Simulation summary

With HSE06 hybrid DFT, we obtain for orthorhombic Ni2N (dinickel nitride) in Pbcn a volume per atom of 9.3 A^3/atom.
In the lab, unstrained CaAuBi (F-43m) shows a volume of 26.80 Å³/atom (diffraction). Calculations on hexagonal CaAuBi in P6_3mc (+1.5% equibiaxial strain in (0001)) with optB86b-vdW yield a volume per atom of 26.5 A^3/atom.
With GGA-PBEsol, we obtain for NaCdI3 in R-3 (+1% biaxial strain in the (0001) plane) a volume per atom of 35.9 A^3/atom.
Calculations on orthorhombic ScGe2 (scandium digermanide) in Cmcm with GGA-PBEsol yield a volume per atom of 17.8 A^3/atom.